First-principles data

trigonal Na3In2GaO6 (sodium indium gallium oxide) [P-31m], +2% uniaxial strain along [0001]; GW (G0W0 from r2SCAN); calculated band gap 3.96 eV
orthorhombic Ga3AsSb2 [Pmm2]; HSEsol; calculated band gap 0.60 eV
rhombohedral CuAl4GaO8 (copper aluminum gallium oxide) [R3m]; HSE06 hybrid DFT; calculated band gap 2.29 eV
Hf2GaAs3 [P-4m2]; SCAN; calculated band gap 0.00 eV
tetragonal YSbV2O8 [I-4m2]; HSE06 hybrid DFT; calculated band gap 3.52 eV
tetragonal Zr-Nb-Al compound ZrNbAl [I4/mmm]; mBEEF; calculated band gap 0.00 eV
rhombohedral BaSrLaRuO6 [R3]; PBE0 (remark: not the ground state); calculated band gap 3.08 eV
trigonal Ti2Mo2Se5Te3 [P3m1], on the lattice of W2Mo2Se5Te3; HSE06 hybrid DFT; calculated band gap 0.00 eV
Cs2RbKF4 [P2/m]; r2SCAN meta-GGA; calculated band gap 6.30 eV
monoclinic Pd-Hg compound Pd5Hg [C2/m]; HISS; calculated band gap 0.00 eV
hexagonal SrZnOTe [P6_3mc], +1.5% biaxial strain in the (10-10) plane; r2SCAN meta-GGA; calculated band gap 2.28 eV
rhombohedral BaNiBr6 (barium nickel bromide) [R-3m]; optB86b-vdW; calculated band gap 0.00 eV
tetragonal MgLi2SnTe4 (magnesium lithium tin telluride) [I-4], at 3 GPa; DD-r2SCANH; calculated band gap 2.26 eV
monoclinic SrCaBi2F10 (strontium calcium bismuth fluoride) [C2]; MS2; calculated band gap 4.67 eV
tetragonal AlGaN2 (aluminum gallium nitride) [P4/mmm], 1 + 1 superlattice; HSE06 hybrid DFT; calculated band gap 2.54 eV
tetragonal Eu-Ni-Zn-Al compound EuNiZnAl2 [I4mm]; HSE06 hybrid DFT; calculated band gap 0.00 eV
tetragonal MnSe (manganese selenide) [I-4m2]; LAK; calculated band gap 2.62 eV [experiment: MnSe (NaCl type, Fm-3m): band gap = 2.5 eV]
orthorhombic Sn3HfO8 (tin hafnium oxide) [Cmmm]; HSE06 hybrid DFT; calculated band gap 3.73 eV
orthorhombic ScHf3N4 (scandium hafnium nitride) [Cmmm]; HSE06 hybrid DFT; calculated band gap 0.00 eV
monoclinic GeO2 [C2]; DFT-LDA; calculated band gap 3.62 eV [experiment: GeO2 (rutile, P42/mnm): band gap = 4.68 eV (10 K, optical absorption)]
tetragonal InAl4Sb5 (indium aluminum antimonide) [I-4m2]; DD-r2SCANH; calculated band gap 1.77 eV
ScIn5N6 [P3m1]; r2SCAN meta-GGA; calculated band gap 0.58 eV
Pd2AuZn [Cmmm]; r2SCAN meta-GGA; calculated band gap 0.00 eV
α-SnS [Pnma]; HSE06 hybrid DFT (remark: doubtful: the result may owe much to the strain of another method's geometry); calculated band gap 1.35 eV [experiment: band gap = 1.1 eV]